Computed values

Calculations on BaCaCuO3 (C2/m) with r2SCAN+U yield a V/N of 14.6 Å3/atom. With r2SCAN+U, we obtain for Na3TiV3O8 (C2/m) a V/N of 11.2 Å3/atom. With r2SCAN+rVV10, we obtain for empressite (AgTe) a V/N of 25.9 Å3/atom. Experimentally, it has a volume of 25.74 Å³/atom (diffraction). Calculations on As1 K2 Li1 S4 (Fddd) with r2SCAN+rVV10 yield a V/N of 26.3 Å3/atom.